{"formula": "γ-GaSe", "sg": "R3m", "case": "+1% biaxial strain in the (0001) plane", "expt.": "unstrained GaSe (hexagonal (lamellar)): density 5.01 g/cm³; unstrained GaSe (hexagonal, c = 23.86 polytype, R3m): a = 3.74, c = 23.86 Å", "xc": "PBE+D3(BJ)", "lattice parameter a [Å]": 3.818, "c-axis lattice parameter [Å]": 23.64, "crystallographic density D_x [g/cc]": 4.966, "mean NN distance [Å]": 2.473, "minimum first-shell distance around Ga [Å]": 2.452, "distance from Ga to its farthest first-shell neighbor [Å]": 2.494}
{"formula": "wurtzite InP", "sg": "P63mc", "case": "at 0.5 GPa", "expt.": "InP (zinc blende (B3), F-43m) at ambient pressure: highest zone-centre phonon 306.9 cm⁻¹ (confocal micro-Raman)", "xc": "PET-MAD-S 1.6 (machine-learned potential)", "remark": "without LO-TO splitting", "highest Γ-point phonon frequency [cm-1]": 326}